Calculated properties

r2SCAN run on chalcopyrite CuGaSe2 (I-42d) finished: atomic volume = 22 A^3/atom [measured: volume = 21.76 Å³/atom (293 K, diffraction)]